DFT results

Q: What does MACE-MPA-0+D3(BJ) (machine-learned potential) give for Ba2 O6 Sn1 Zr1 (space group #123)?
A: The volume is 14.8 Å³/atom.

Q: What does PBE give for Be (space group #194)?
A: The volume is 7.8 Å³/atom.
Measurements on it find a volume of 8.11 Å³/atom (diffraction).

Q: What does PET-OMat-S (machine-learned potential) give for AuAg3 (space group Pmmn) (+1.2% uniaxial strain along [010])?
A: The volume is 17.9 Å³/atom.

Q: What does r2SCAN give for Pb2Cd3ZnSe6 (space group P4/mmm) (at 2 GPa)?
A: The volume is 23.9 Å³/atom.

Task: estimate the PBE result for Hg2 Se1 Te1 (space group #115).
Answer: volume 33.8 Å³/atom

Task: estimate the PET-OMat-S (machine-learned potential) result for As1 Ga1 In1 Sb1 (space group #156).
Answer: volume 29.9 Å³/atom

Q: What does PBEsol give for SnPbTe2 (space group P4/nmm)?
A: The volume is 32.3 Å³/atom.

Q: What does LDA give for Cd1 S2 Zn1 (space group #156) (-1.2% uniaxial deformation along [0001])?
A: The volume is 21.5 Å³/atom.

Task: estimate the PBE result for Mg1 Sb4 Zn5 (space group #111) (at 3 gigapascals).
Answer: volume 24.9 Å³/atom

Q: What does PBE give for Ge1 O6 Si2 (space group #21) ((001) biaxial strain, ε = -1.6%)?
A: The volume is 14.7 Å³/atom.

Q: What does PBEsol give for InAl2As2Bi (space group P3m1)?
A: The volume is 27.2 Å³/atom.

Task: estimate the MACE-MPA-0+D3(BJ) (machine-learned potential) result for Ge1 Hf3 O8 (space group #12).
Answer: volume 11.8 Å³/atom